Calculated properties

- Hf2Sb3 (space group P4/nmm, no. 129), (110)-oriented surface: r²SCAN+rVV10 work function 4.33 eV
- Ca2LaTaO6 (space group P21, no. 4), temperature: 300: Boltzmann equation in the hybrid HSE06 mean lattice thermal conductivity at 300 K by the Boltzmann equation in HSE06 1.91 W/(m K), lattice thermal conductivity in its worst direction at 300 K by the Boltzmann equation in HSE06 1.82 W/(m K), ratio of the best direction's lattice thermal conductivity to the worst's at 300 K by the Boltzmann equation in HSE06 1.11, mean width of the phonons, as a share of their frequency, at 300 K by the Boltzmann equation in HSE06 4.22 %, share of the lattice thermal conductivity that is tunnelling between modes at 300 K by the Boltzmann equation in HSE06 29.00 %
- cadmium silicon phosphide chalcopyrite: r2SCAN meta-GGA lattice thermal conductivity along a at 300 K by the Boltzmann equation in r2SCAN 13.09 W/(m K), lattice thermal conductivity along b at 300 K by the Boltzmann equation in r2SCAN 13.09 W/(m K), lattice thermal conductivity along c at 300 K by the Boltzmann equation in r2SCAN 12.00 W/(m K), free path beyond which half of the heat is carried at 300 K by the Boltzmann equation in r2SCAN 390.6 nm, mean lattice thermal conductivity with one isotope of each element at 300 K by the Boltzmann equation in r2SCAN 13.06 W/(m K), share of the heat-carrying phonons' scattering that is by four-phonon collisions at 300 K by the Boltzmann equation in r2SCAN 11.8 % [measured: thermal conductivity 13.6 W/(m K) (295 K), thermal conductivity 13.6 W/(m K) (chalcopyrite, single crystal)]
- HfTaSbTeO10 (space group Imm2), no spin: HSE06 hybrid DFT volume 13.6 Å³ per atom
- LaNiC2 (space group Amm2): r2SCAN meta-GGA phonon-limited resistivity at 300 K along the best direction 59.86 μΩ cm, ratio of the highest to the lowest resistivity by direction 1.80, phonon-limited resistivity at 77 K by Ziman's formula in r2SCAN 8.30 μΩ cm, rise of the phonon-limited resistivity with temperature at 300 K in r2SCAN 0.424 % per K, Drude lifetime of the electrons at 300 K in r2SCAN 6.2 fs, plasma energy in r2SCAN 3.16 eV
- Mg2Au (space group P4/nmm, no. 129), (201)-oriented surface: r2SCAN meta-GGA work function 3.48 eV
- SrPd3Sb5 (space group P6/mmm, no. 191), treated as non-magnetic: r2SCAN meta-GGA energy of formation -0.36 eV per atom
- ScTeSe (space group C2/m, no. 12): r2SCAN meta-GGA density 5.29 g/cm³, cohesive energy 4.32 eV/atom